In2Al2PAs3 (space group C2/m, No. 12) ((001)-plane biaxial strain: +2.4%) was studied in CHGNet 0.3.0 (machine-learned potential), where its lowest optical phonon at the zone centre (negative if imaginary) equals -233.3 cm⁻¹. Au3ScLuLa (space group I4/mmm, No. 139) was studied in N12 (remark: doubtful: it includes the strain energy of another functional's geometry), where its energy of formation equals -0.69 eV/atom. Within HSE, Sr3BeN2O (space group P4/mmm) is found to have a calculated band gap of 2.05 eV. Al2GaIn2Sb5 (space group R3m, No. 160) (P = 2 GPa) was studied in GGA-PBEsol, where its volume equals 30.0 Å³/atom. CdHgZn2S4 (space group Cm) was studied in Stillinger-Weber (force field), where its lowest optical phonon at the zone centre (negative if imaginary) equals 71.87 cm⁻¹. AgHS (space group Aem2, No. 39) ((100)-plane biaxial strain: +1.5%) was studied in SCAN, where its calculated band gap equals 2.21 eV. Within r²SCAN, SnZrTe (space group P4/nmm, No. 129) is found to have a lattice constant a of 4.096 Å, a lattice constant c of 8.784 Å, a density of 7.607 g/cm³ and a mean distance to the nearest neighbour of 3.013 Å. In experiments on it, a = 4.06, c = 8.705 Å (single crystal, 296 K, single-crystal X-ray diffraction) and the density is 7.826 g/cm³ (tetragonal, calculated from X-ray cell). ordered Sr0.5Ca0.5F2 (space group I41/amd, No. 141) was studied in r2SCANh, where its volume equals 14.7 Å³/atom. Within rev-vdW-DF2, ordered Cd0.8Zn0.2Te (space group I-4m2, No. 119) is found to have a hole mass (harmonic mean over directions) of 0.127 m_e. Cu3AgCl4 (space group I-42m) (-0.8% biaxial strain in the (001) plane) was studied in GGA-PBEsol, where its volume equals 20.0 Å³/atom. Within r²SCAN, MgZr2 (space group I4/mmm, No. 139) (with the lattice vectors of Zr2Cd) is found to have a lowest optical phonon at the zone centre (negative if imaginary) of 136.1 cm⁻¹, a resistivity from phonons at 300 K (in the basal plane) of 45.21 μΩ cm, a resistivity from phonons at 300 K (along c) of 82.28 μΩ cm, an electron-phonon coupling constant λ of 0.666 and an electrons' mean free path at 300 K of 3.745 nm. Within vdW-DF3-opt2, Ti4Zn (space group I4/mmm) (-2.4% biaxial strain in the (100) plane) is found to have a density of states within about 0.2 eV of the Fermi level of 1.288 states/eV per atom.